Calculations on monoclinic NbOIBr2 (C2, monoclinic) with r2SCAN+D3(BJ) (remark: without LO-TO splitting) yield a highest optical phonon frequency at Γ of 593 cm⁻¹. With HSE06, we obtain for rhombohedral CrSbF6 (R-3, rhombohedral) (applied [1-100]–[0001] shear of +3%) (remark: without LO-TO splitting) a highest optical phonon frequency at Γ of 596 cm⁻¹. With r²SCAN, we obtain for NiSi2 (Fm-3m) (-1% biaxial strain in the (001) plane) (remark: without LO-TO splitting) a highest optical phonon frequency at Γ of 347 cm⁻¹. Calculations on trigonal MgCd3SeTe3 (P3m1, trigonal) (-0.75% uniaxial deformation along [11-20]) with PET-MAD-S 1.6 (machine-learned potential) (remark: without LO-TO splitting) yield a highest optical phonon frequency at Γ of 269 cm⁻¹. Calculations on trigonal B2Al4P3As3 (P3m1, trigonal) with GGA-PBEsol (remark: without LO-TO splitting) yield a highest optical phonon frequency at Γ of 639 cm⁻¹. With HSE06+D3(BJ), we obtain for LuBrI2 (P21/m) (+1.5% biaxial strain in the (010) plane) (remark: without LO-TO splitting) a highest optical phonon frequency at Γ of 167 cm⁻¹. With PET-MAD-S 1.6 (machine-learned potential), we obtain for monoclinic Ag4AuSn (C2, monoclinic) (-3.6% uniaxial deformation along [001]) (remark: without LO-TO splitting) a highest optical phonon frequency at Γ of 164 cm⁻¹. Calculations on wurtzite ZnTe (P63mc) (+2.25% shear strain between [1-100] and [11-20]) with GGA-PBEsol (remark: without LO-TO splitting) yield a highest optical phonon frequency at Γ of 184 cm⁻¹. Measurements on unstrained ZnTe (F-43m) find a highest zone-centre phonon of 176.8 cm⁻¹ (inelastic neutron scattering at room temperature). Calculations on zinc-blende GaP (F-43m) with r²SCAN (remark: without LO-TO splitting) yield a highest optical phonon frequency at Γ of 362 cm⁻¹. In experiments on GaP (F-43m), the highest zone-centre phonon is 364.8 cm⁻¹ (far-infrared ellipsometry). With PET-OMat-S (machine-learned potential), we obtain for rhombohedral PdPtBr6 (R-3, rhombohedral) (at the lattice parameters of NiPtBr6) (remark: without LO-TO splitting) a highest optical phonon frequency at Γ of 202 cm⁻¹. With GGA-PBEsol, we obtain for triclinic CrGeF6 (P-1, triclinic) (at the lattice parameters of CuGeF6) (remark: without LO-TO splitting) a highest optical phonon frequency at Γ of 613 cm⁻¹. Calculations on trigonal HfZrSe3Te (P3m1, trigonal) (-1.5% uniaxial deformation along [1-100]) with HSE06+D3(BJ) (remark: without LO-TO splitting) yield a highest optical phonon frequency at Γ of 271 cm⁻¹. Calculations on triclinic Hf2SSe3 (P-1, triclinic) (at the lattice parameters of Ti2SSe3) with r2SCAN+rVV10 (remark: without LO-TO splitting) yield a highest optical phonon frequency at Γ of 331 cm⁻¹. With r²SCAN, we obtain for tetragonal Nb3Au2 (I4/mmm, tetragonal) (ε_biax = +2.4% in the (001) plane, all other strains zero) (remark: without LO-TO splitting) a highest optical phonon frequency at Γ of 233 cm⁻¹. With HSE06, we obtain for InAl5As3P3 (P3m1) (-3% biaxial strain in the (0001) plane, other dimensions held) (remark: without LO-TO splitting) a highest optical phonon frequency at Γ of 493 cm⁻¹. Calculations on rhombohedral Sr2AuO2Cl (R-3m, rhombohedral) with PET-OMAD-S (machine-learned potential) (remark: without LO-TO splitting) yield a highest optical phonon frequency at Γ of 587 cm⁻¹. With r²SCAN, we obtain for orthorhombic AgCu5 (Pmmm, orthorhombic) (remark: without LO-TO splitting) a highest optical phonon frequency at Γ of 243 cm⁻¹. Calculations on dehydroxylated pyrophyllite (Al2Si4O11) (P-1, triclinic) (-0.75% uniaxial deformation along [010]) with r2SCAN+D3(BJ) (remark: without LO-TO splitting) yield a highest optical phonon frequency at Γ of 1144 cm⁻¹. Calculations on Ti2MoB6 (P6/mmm) with MACE-MPA-0 (machine-learned potential) (remark: without LO-TO splitting) yield a highest optical phonon frequency at Γ of 896 cm⁻¹. Calculations on LaCu2Ga3 (P6/mmm) with r²SCAN (remark: without LO-TO splitting) yield a highest optical phonon frequency at Γ of 242 cm⁻¹. With MACE-MPA-0 (machine-learned potential), we obtain for tetragonal HfSb2 (I4/mcm, tetragonal) (remark: without LO-TO splitting) a highest optical phonon frequency at Γ of 175 cm⁻¹. Calculations on tetragonal W2Ge3 (I4/mmm, tetragonal) with GGA-PBEsol (remark: without LO-TO splitting) yield a highest optical phonon frequency at Γ of 230 cm⁻¹. Calculations on rhombohedral InAl4AsSb4 (R3m, rhombohedral) with r²SCAN (remark: without LO-TO splitting) yield a highest optical phonon frequency at Γ of 354 cm⁻¹. With HSEsol, we obtain for hexagonal Mo3Ru2Ni (P-6m2, hexagonal) (remark: without LO-TO splitting) a highest optical phonon frequency at Γ of 259 cm⁻¹. Calculations on rhombohedral Ge3C (R-3m, rhombohedral) (+1.6% biaxial strain parallel to (0001)) with r²SCAN (remark: without LO-TO splitting) yield a highest optical phonon frequency at Γ of 644 cm⁻¹. Calculations on trigonal Ga3AsSb2 (P3m1, trigonal) with r²SCAN (remark: without LO-TO splitting) yield a highest optical phonon frequency at Γ of 251 cm⁻¹. Calculations on Ga3Al4P6Bi (R3m) with PET-MAD-S 1.6 (machine-learned potential) (remark: without LO-TO splitting) yield a highest optical phonon frequency at Γ of 464 cm⁻¹. With GGA-PBEsol, we obtain for AgSbF6 (R-3) (at 6 GPa) (remark: without LO-TO splitting) a highest optical phonon frequency at Γ of 626 cm⁻¹. Calculations on orthorhombic Al3GaSb2Bi2 (Fmm2, orthorhombic) (-2% uniaxial deformation along [010]) with CAM-B3LYP+SOC (remark: without LO-TO splitting) yield a highest optical phonon frequency at Γ of 336 cm⁻¹. With PET-OMat-S+D3(BJ) (machine-learned potential), we obtain for monoclinic B2Al2PAs3 (Cm, monoclinic) (remark: without LO-TO splitting) a highest optical phonon frequency at Γ of 651 cm⁻¹. With GGA-PBEsol, we obtain for Al3BP4 (Pmm2) (remark: without LO-TO splitting) a highest optical phonon frequency at Γ of 645 cm⁻¹. With SevenNet-l3i5 (machine-learned potential), we obtain for monoclinic Sn7C (Pm, monoclinic) (remark: without LO-TO splitting) a highest optical phonon frequency at Γ of 387 cm⁻¹.